Simulation summary

Ba2LaO3 (Immm) by phonons alone in r²SCAN, at 300 K → mean free path of electrons at 300 K in r2SCAN, with any correction for spin-orbit coupling 6.5 nm, phonon-limited resistivity at 300 K 34.42 μΩ cm
Mg9V10O24 (P-1) by r²SCAN+U → net magnetic moment 0.00 μB/atom
InAlSe2 (I4/mcm), (3 1 0) slab by r2SCAN meta-GGA → surface energy 0.24 J/m2
TlLaSe2 (R-3m) by Boltzmann equation in r²SCAN+rVV10 → share of the lattice thermal conductivity that is tunnelling between modes at 300 K by the Boltzmann equation in r2SCAN 5.00 %, ratio of the best direction's lattice thermal conductivity to the worst's at 300 K by the Boltzmann equation in r2SCAN 1.46, lattice thermal conductivity in its worst direction at 300 K by the Boltzmann equation in r2SCAN 1.03 W/(m K), mean width of the phonons, as a share of their frequency, at 300 K by the Boltzmann equation in r2SCAN 2.70 %, mean lattice thermal conductivity at 300 K by the Boltzmann equation in r2SCAN 1.35 W/(m K)
CuBeGaSe3 (Cm) by r2SCAN meta-GGA → lattice thermal conductivity in its best direction at 300 K by the Boltzmann equation in r2SCAN 12.18 W/(m K)
Mg2B2O5 (P21/c) by r2SCAN meta-GGA → volume 9.5 Å³/atom; vs experiment: volume 9.51 Å³/atom (293 K, diffraction)
Sc2ZrN3 (P-3m1), spin-orbit: if heavy by r2SCAN meta-GGA → resistivity at 300 K of a square wire 8 nm wide in r2SCAN, with any correction for spin-orbit coupling 31.3 μΩ cm
NbTe4 (P4/ncc) by symmetry alone (an inversion centre) → mean spin splitting at the Fermi level in r2SCAN 0.000 meV
ZnAl2Se2S2 (C2), temperature: 300 by Boltzmann equation in PBEsol → mean lattice thermal conductivity at 300 K by the Boltzmann equation in PBEsol 9.27 W/(m K), lattice thermal conductivity in its worst direction at 300 K by the Boltzmann equation in PBEsol 8.28 W/(m K), ratio of the best direction's lattice thermal conductivity to the worst's at 300 K by the Boltzmann equation in PBEsol 1.23, mean width of the phonons, as a share of their frequency, at 300 K by the Boltzmann equation in PBEsol 1.00 %, share of the lattice thermal conductivity that is tunnelling between modes at 300 K by the Boltzmann equation in PBEsol 1.00 %
Mg2ZnN2 (I4/mmm) by HSE06 hybrid DFT → formation energy -0.55 eV/atom
ZrGe2O6 (P-31m) by r2SCAN meta-GGA → density 5.85 g/cm³, energy above competing phases 32 meV/atom, cohesive energy 5.80 eV/atom
Cs2MnS2 (Ibam) by r2SCAN meta-GGA → bulk modulus 22 GPa
Y6N5F (C2/m) by r2SCAN meta-GGA → formation energy -2.11 eV/atom
La3InTe6 (Cmc21) by r²SCAN+rVV10 → lowest optical vibration at Γ 40 cm⁻¹, highest vibration at Γ, with the longitudinal shift 188 cm⁻¹, mean frequency of the polar vibrations 116 cm⁻¹
α-ZnCl2, (1 1 1) slab by r²SCAN+rVV10 → surface energy 0.38 J/m2
SrGa2As2 (P2/m) by r²SCAN, without spin-orbit coupling, over all directions → mean electron effective mass 0.16 m_e
TaMn2B4 (Immm) by r²SCAN, from the optical spectrum → plasma energy of the free electrons 3.96 eV
AgZnGaSe3 (C2221), temperature: 300 by Boltzmann equation in r²SCAN → mean lattice thermal conductivity at 300 K by the Boltzmann equation in r2SCAN 1.51 W/(m K), lattice thermal conductivity in its worst direction at 300 K by the Boltzmann equation in r2SCAN 1.21 W/(m K), ratio of the best direction's lattice thermal conductivity to the worst's at 300 K by the Boltzmann equation in r2SCAN 1.45, mean width of the phonons, as a share of their frequency, at 300 K by the Boltzmann equation in r2SCAN 3.14 %, share of the lattice thermal conductivity that is tunnelling between modes at 300 K by the Boltzmann equation in r2SCAN 10.16 %
SrNi2P2 (Immm), (0 0 1) slab, without spin polarization by r2SCAN meta-GGA → work function 1.57 eV
Sc2CuSi3 (Fmmm) by r2SCAN meta-GGA → density 4.00 g/cm³, energy above competing phases 17 meV/atom, cohesive energy 4.97 eV/atom, states at Fermi level 0.29 per eV per atom
Mg3Au2 (I4/mmm), (105) surface by r2SCAN meta-GGA → work function 3.95 eV
LuAuO2 (R-3m) by r2SCAN meta-GGA → density 10.74 g/cm³, energy above competing phases 58 meV/atom, cohesive energy 5.78 eV/atom
Mg4GeSi (R-3m), temperature: 300, bands: hse06, carriers: electrons, doping: 19 by r²SCAN's bands fitted to HSE06's (with spin-orbit coupling) → band gap of the bands used, in HSE06 with spin-orbit coupling 0.48 eV
RbPbIO6 (P6322), gap: HSE06, wavelength: 589, thickness: 500 by r2SCAN meta-GGA → computed Kane energy of the transition across the least direct gap 0.02 eV